Computed values

Formula	Space group	Case	Method	Remark	Result	lab value
ScBr₃	-	free-standing 2D crystal	sX-LDA	-	theoretical largest Eg near the Fermi energy 4.240 eV; theoretical electronic gap between occupied and empty levels 4.240 eV	-
Al₂CuCo (110)	Fm3̄m	6.1 Å thin film	DFT-r2SCAN	-	specific surface energy 1.60 J/m²	-
Nb9SeS8	R3m	far pair	DFT-r2SCAN	-	lattice parameter along the a axis 9.951 Å; lattice parameter c 20.00 Å; d_min(Se–Se) 5.745 Å	-
perovskite TaKO₃	-	S-on-O substitution (S(O)), 1 out of 24	GW (G0W0 from r2SCAN)	-	theoretical largest Eg near the Fermi energy 3.077 eV; theoretical electronic gap between occupied and empty levels 3.077 eV	TaKO3 (Pm-3m): band gap = 3.5 eV (n-type)
Hg₅BeTe₆	Cm	Au-on-Hg substitution (Au(Hg)) (site 1 of 3), 1 out of 15	r2SCAN+D3(BJ)-ATM	-	substitution energy E_sub 0.69 eV	-
Ru2Rh	P-3m1	(0001) surface, 12.8 Å film	DFT-r2SCAN	-	average nearest-neighbour interatomic distance 2.627 Å; film thickness (nucleus to nucleus) 10.59 Å; minimum distance between any two atoms 2.626 Å	-
Ta2Te3	P21/m	-	DFT-PBEsol	doubtful: the cell's symmetry or starting geometry may have kept it from a lower structure	average volume per atom 25.2 Å^3/atom	Ta2Te3 (C2/m): volume = 25.83 Å³/atom (diffraction)
NbV4Mn5	P4/mmm	(101) surface, 11.3 Å film	r2SCAN+rVV10	-	work function Φ 4.03 eV	-
Al₂Ag₂Ba	I4/mmm	neutral Ba vacancy (V(Ba)), 25-atom cell, chemical potentials of the pure elements	DFT-HSE06	doubtful: it includes the strain energy of another functional's geometry	formation enthalpy 3.25 eV	-
InLiFr₂Cl₆	Fm3̄m	-	DFT-r2SCAN	-	lattice parameter along the a axis 10.44 Å	-
NiSrSO₂	Cmcm	-	TASK	-	theoretical band-gap energy 0.37 eV	-
Pt₆CrNb	P4/mmm	neutral Nb vacancy (V(Nb)), 32-site supercell	DFT-r2SCAN	-	mean outward relaxation of the nearest neighbours around the defect -0.008 Å; maximum displacement of a host atom from its unrelaxed position 0.027 Å	-
GaCuV₂ (010)	P2₁/m	6.2 Å thin film	DFT-HSE06	doubtful: it includes the strain energy of another functional's geometry	specific surface energy 2.07 J/m²	-
CaCs₂F₄ (001)	I4/mmm	14.7 Å thin film	DFT-PBEsol	-	ionisation energy 6.06 eV	-
VTi₂C₃	I4/mmm	N-on-C substitution (N(C)) (next to 5 Ti and 1 V), doped with 6.67% nitrogen	DFT-r2SCAN	-	lattice parameter along the a axis 3.013 Å; lattice parameter c 12.77 Å; ⟨dNN⟩ (dopant site, 6-fold coordination) 2.142 Å; change in cell volume per atom -0.335 %	-
Nb₅Se₄	I4/m	vanadium-on-Nb substitution (7-fold site), 1 out of 15	SevenNet-l3i5 (machine-learned potential)	-	substitution energy E_sub 0.14 eV	-